Computed values

wurtzite zinc oxide [P6_3mc, No. 186], under biaxial strain of +0.8% in the (10-10) plane by PET-MAD-S 1.6 (machine-learned potential) => ΔE vs. the undeformed cell 0.943 meV per atom, average in-plane normal stress (+ tensile, − compressive) 1.546 GPa
orthorhombic CN [Pnnm, No. 58], +1% axial strain in the [010] direction by B3LYP (remark: without LO-TO splitting) => highest Γ-point phonon frequency 1357 cm^-1 [expt.: unstrained CN (Pbca): highest zone-centre phonon 2340 cm⁻¹ (20 K, Raman spectroscopy)]
LuInSe2 [R3m], +1% biaxial strain in the (0001) plane, other dimensions held by PET-MAD-S 1.6 (machine-learned potential) => lowest q = 0 optical phonon frequency ν_opt (minus sign if imaginary) 39.36 cm^-1
orthorhombic RbNaTiO3 [Cmcm, No. 63] by PBEsol => frequency of the highest optical mode at Γ in the computed cell 801.6 cm^-1